GeBiGaSe4, 2D sheet by DFT (PBE) -> ⟨dNN⟩ 2.635 angstrom, thickness between the outermost atoms 10.55 angstrom, length of lattice vector a 3.909 angstrom, b 6.990 angstrom, average nearest-neighbor distance at the 3-coordinate Ga site 2.551 angstrom
YScIn2N4 (Cm, monoclinic) by vdW-DF-cx -> average electron effective mass 0.15 m_e
ScMn6Sn6 (P6/mmm, hexagonal), spins alternating (10-11) planes by LDA (VWN) -> mean density of states in a window of roughly ±0.4 eV centred on EF 1.014 states/eV per atom, largest on-site spin moment 2.543 μB [experiment: ScMn6Sn6 (P6/mmm): ordered moment = 2.15 μB (powder, for Mn, 2 K, neutron diffraction)]
Tl2VCS (P-6m2, hexagonal), spins alternating (0001) planes by DFT (LDA) -> mean atomic volume 19 Å³ per atom
LiAlSn2P4 (I-4, tetragonal), at 1.5 GPa by DFT (PBE) -> length of lattice vector a 5.657 angstrom, c lattice constant 11.44 angstrom, density ρ 3.585 g/cc, ⟨dNN⟩ 2.423 angstrom, minimum first-shell distance around Al 2.385 angstrom, maximum distance from Al to its first-shell neighbors 2.385 angstrom
BaHgF2Cl2 (R-3m, rhombohedral) by PET-OMAD-S+D3(BJ) (machine-learned potential) -> mean atomic volume 24 Å³ per atom
ZnHfO3 (R3c, rhombohedral) by RPBE -> calculated energy gap 3.6 eV
PdFe (P4/mmm, tetragonal) by EAM (force field) -> mean atomic volume 13 Å³ per atom
MgH4ZnO4 (P2/m, monoclinic), +2.4% biaxial strain in the (100) plane by PBE+D3(BJ) (remark: doubtful) -> minimum first-shell distance around H 0.974 angstrom, maximum distance from H to its first-shell neighbors 0.974 angstrom
Li2GeS3 (Cc, monoclinic), +2.25% shear strain between [001] and [010] by DFT (LDA) (remark: doubtful: it includes the strain energy of another functional's geometry) -> ΔE vs. the undeformed cell 0.599 meV/atom
InBN2 (P-6m2) by DFT (PBEsol) -> lowest ω_opt(Γ) (< 0 if imaginary) -690.7 cm-1
In6Ga2Te7S (Amm2), -1% uniaxial strain along [100] by DFT (PBE) -> mean atomic volume 32 Å³ per atom